Task: estimate the PBE+D3(BJ) result for S2 W1 [P6₃/mmc] (pressurized to 2 GPa).
Answer: average volume per atom 17 Å³ per atom
When S2 W1 (P63/mmc) at ambient pressure is measured, the volume is 17.68 Å³/atom (diffraction).

Task: estimate the HSE result for Ba3ZrTi2O9 [P4/mmm].
Answer: calculated Eg 3.1 eV

Task: estimate the r²SCAN result for As3 Ga4 Sb1 [P4̄3m] (lattice parameters set to In₄SbAs₃ values).
Answer: mean nearest-neighbour distance 2.684 Å and avg. NN distance at the Ga site (4 neighbors) 2.697 Å

Q: What does PET-OMat-S (machine-learned potential) give for β-PtO₂ [Pnnm] ((001) biaxial strain, ε = -2.4%)?
A: The E_strain is 14.20 meV/atom and the mean in-plane normal stress in the tension-positive convention is -8.891 GPa.

Task: estimate the GGA-PBE result for In1 Pd1 [Pm3̄m] ((001) biaxial strain, ε = +1%).
Answer: density 10.12 g/cm^3, mean nearest-neighbour distance 2.868 Å, shortest In–X distance (X in the first shell) 2.868 Å, d_max from In to its first coordination shell 2.868 Å and ε⊥ (normal to the (001) plane) -1.437 %

Q: What does PBE+D3(BJ) give for Ca3 Cl2 Ga2 O5 [I4/mmm] (uniaxial [110] strain of -2%)?
A: The E_strain is 3.813 meV/atom and the σ_uniaxial (tensile > 0) is -4.229 GPa.

Task: estimate the PBE+U result for Eu1 In2 Pt4 Tl2 [P6₃/mmc].
Answer: net spin moment 0.8 μ_B/atom

Q: What does GGA-PBE give for B1 SiC?
A: The average volume per atom is 8 Å³ per atom.
Measurements on SiC (24-layer polytype, R3m) find a volume of 10.37 Å³/atom (diffraction).